Computed values

Crystal	Symmetry	Case	lab value	Functional	Remark	Result
CaCH2O3Cl	C2/m, #12	-0.5% biaxial strain in the (001) plane	-	r2SCAN	doubtful	hole conductivity effective mass (directional harmonic mean) 2.820 mₑ
Ag1 Ga1 Hg2 S4	Pmn21, #31	-	-	PBEsol	-	hole conductivity effective mass (directional harmonic mean) 0.173 mₑ
Mo1 O6 W1	P21, #4	-	-	PBEsol	doubtful	hole conductivity effective mass (directional harmonic mean) 1.714 mₑ
F12 Li1 Na1 Sb2	R-3m, #166	+1.6% biaxial strain in the (10-10) plane	-	RPBE	doubtful	hole conductivity effective mass (directional harmonic mean) 5.138 mₑ
Cd1 Mg1 S4 Zn2	P3m1, #156	+1.5% uniaxial strain along [11-20], other dimensions held	-	PBE+D3(BJ)+U	-	hole conductivity effective mass (directional harmonic mean) 0.606 mₑ; total energy per atom referenced to zero strain 1.330 meV atom⁻¹; uniaxial stress (tension positive) 1.408 GPa
Nb1 O8 Sc1 Si2	I-4m2, #119	on the lattice of LuSi2NbO8	-	RPBE	-	hole conductivity effective mass (directional harmonic mean) 2.398 mₑ
Cs1 F6 Rb1 Sn1	P-3m1, #164	P-3m1 order with 100% unlike pairs	-	PBE	doubtful	hole conductivity effective mass (directional harmonic mean) 8.065 mₑ
Tl2Y2S3O	Pm	on the lattice of K2Y2S3O	-	MS2	-	hole conductivity effective mass (directional harmonic mean) 0.467 mₑ
Al6 As6 Ga1 P1	Imm2, #44	-	-	PBEsol	-	hole conductivity effective mass (directional harmonic mean) 0.241 mₑ
Na2 Nb1 O6 Ta1	Pmm2, #25	at 12 GPa	-	PBEsol	doubtful	hole conductivity effective mass (directional harmonic mean) 1.546 mₑ
hafnium zirconate (HfZrO4)	Pmmn, #59	+1.6% biaxial strain in the (001) plane, other dimensions held	-	PBE	doubtful	hole conductivity effective mass (directional harmonic mean) 1.473 mₑ
Nb1 O10 Ta3	Pmm2, #25	-	-	PBE	-	hole conductivity effective mass (directional harmonic mean) 1.906 mₑ
Al2PSb	R3m	+1.2% shear strain between [1-100] and [11-20]	-	PBE	doubtful: the gap is so narrow that the bands may be inverted	hole conductivity effective mass (directional harmonic mean) 0.227 mₑ
O4 Si1 Sn1	P2, #3	at 3 GPa	-	r2SCAN	-	hole conductivity effective mass (directional harmonic mean) 2.381 mₑ
HfZrN2F2	P-4m2	-	-	GLLB-SC	doubtful	hole conductivity effective mass (directional harmonic mean) 1.524 mₑ
As1 Au3 S3	R3c, #161	-	-	LDA	-	hole conductivity effective mass (directional harmonic mean) 0.470 mₑ
As1 Ga3 P2	Cc, #9	-3% biaxial strain in the (001) plane, other dimensions held	-	PBE	-	hole conductivity effective mass (directional harmonic mean) 0.182 mₑ; total energy per atom referenced to zero strain 24.95 meV atom⁻¹; average in-plane stress (tensile positive) -6.429 GPa
Ge1 O4 Pb3	Cm, #8	at 3 GPa	-	rev-vdW-DF2	doubtful	hole conductivity effective mass (directional harmonic mean) 0.635 mₑ
Hf2 O6 Pb1 Sn1	Amm2, #38	+2% biaxial strain in the (010) plane, other dimensions held	-	LDA	-	hole conductivity effective mass (directional harmonic mean) 0.600 mₑ; total energy per atom referenced to zero strain 10.32 meV atom⁻¹; average in-plane stress (tensile positive) 6.198 GPa
La4 O12 Zr3	R-3, #148	+1.5% shear strain between [11-20] and [0001]	-	PBEsol	-	hole conductivity effective mass (directional harmonic mean) 1.099 mₑ; total energy per atom referenced to zero strain 0.737 meV atom⁻¹; shearing stress (τ) 1.178 GPa
Na1 Rb5 Se3	P-62m, #189	-	-	r2SCAN	-	hole conductivity effective mass (directional harmonic mean) 0.871 mₑ
Ge2 Se1 Sn2 Te3	Cm, #8	+1.5% uniaxial strain along [001], other dimensions held	-	PBE	doubtful: the gap is so narrow that the bands may be inverted	hole conductivity effective mass (directional harmonic mean) 0.404 mₑ
Mg5 Se6 Zn1	P4/mmm, #123	-	-	r2SCAN	-	hole conductivity effective mass (directional harmonic mean) 0.510 mₑ; arithmetic mean of the Voigt and Reuss shear moduli 46.10 GPa; Young's modulus (Voigt–Reuss–Hill average) 112.8 GPa; elastic stiffness constant C11 131.1 GPa; elastic stiffness constant C12 32.95 GPa
Mo1 S2 Se2 W1	P3m1, #156	-2.4% biaxial strain in the (0001) plane	-	optB88-vdW	doubtful: the gap is so narrow that the bands may be inverted	hole conductivity effective mass (directional harmonic mean) 0.830 mₑ
γ-TaNO	-	-	-	r2SCAN	doubtful	hole conductivity effective mass (directional harmonic mean) 1.144 mₑ
Al1 B3 P4	Cm, #8	-	-	r2SCAN	-	hole conductivity effective mass (directional harmonic mean) 0.328 mₑ
Cu2 Ga1 In1 O4	C2/m, #12	+2% uniaxial strain along [001]	-	PBEsol	doubtful	hole conductivity effective mass (directional harmonic mean) 2.344 mₑ
NiTa2O6	P-1	-	NiTa2O6 (P42/mnm): ordered moment 1.6 μB (for Ni, 1.5 K, neutron powder diffraction)	r2SCAN	-	hole conductivity effective mass (directional harmonic mean) 4.831 mₑ; largest local magnetic moment (spin contribution) 1.629 Bohr magnetons
HfGeO4	I41/a	+6.75% shear strain between [100] and [001]	-	PBEsol	doubtful	hole conductivity effective mass (directional harmonic mean) 1.201 mₑ
Mo2 S7 Se1 W2	Pm, #6	-1.6% biaxial strain in the (001) plane	-	r2SCAN+D3(BJ)	-	hole conductivity effective mass (directional harmonic mean) 0.807 mₑ; total energy per atom referenced to zero strain 9.036 meV atom⁻¹; average in-plane stress (tensile positive) -4.942 GPa
Al1 Ga2 In3 Se6	-	2D sheet	-	PBEsol	-	hole conductivity effective mass (directional harmonic mean) 0.301 mₑ
RbAsF6	R-3	-2.4% uniaxial strain along [0001], other dimensions held	-	PBE+D3	doubtful: this method may have relaxed the cell to another structure than the given one	hole conductivity effective mass (directional harmonic mean) 3.958 mₑ; total energy per atom referenced to zero strain 1.301 meV atom⁻¹; uniaxial stress (tension positive) -0.993 GPa